## hafnium titanium telluride (HfTiTe₄) (space group P2/m, no. 10), under 1.5 GPa pressure
optB88-vdW results
lowest optical phonon at the zone centre (negative if imaginary): 79.06 cm⁻¹

## PMCA Cu₂ZnSnSe₄
LAK results
remark: doubtful: it includes the strain energy of another functional's geometry
formation energy: -0.5 eV per atom
measured: Cu2ZnSnSe4 (I-4): formation enthalpy = -392 kJ/mol (calorimetry of direct synthesis from the elements)

## intermetallic CrCo₂Al (space group Fm3̄m, no. 225), biaxial ε_∥ = -1%, (001) plane
GGA-PBEsol results
net magnetic moment: 0.8 μB per atom
measured: unstrained CrCo2Al (Fm-3m): saturation moment per atom = 0.325 μB (approximate value, sample possibly site-disordered)

## intermetallic Au₂AgZn (space group P4/mmm, no. 123)
r²SCAN results
remark: doubtful
lattice constant a: 2.987 Å
lattice constant c: 7.394 Å

## Al₅As₂Sb₃ (space group R3̄m, no. 166), (112̄0) in-plane biaxial strain of -3%, no out-of-plane cell relaxation
r²SCAN results
lowest optical phonon at the zone centre (negative if imaginary): 53.29 cm⁻¹

## intermetallic TaPt₂ (space group Immm, no. 71)
GGA-PBEsol results
volume: 16 Å³ per atom
measured: TaPt2 (Cmcm): volume = 15.90 Å³/atom (diffraction)

## γ′-Pt₃Al, biaxial ε_∥ = +1.6%, (110) plane
CHGNet 0.3.0 (machine-learned potential) results
energy relative to the unstrained cell: 4.024 meV/atom
mean in-plane stress, positive in tension: 2.907 GPa

## Y₂CSe (space group P6₃/mmc, no. 194)
r²SCAN results
lattice constant a: 3.765 Å
lattice constant c: 13.25 Å
density: 5.487 g/cm³
mean distance to the nearest neighbour: 2.647 Å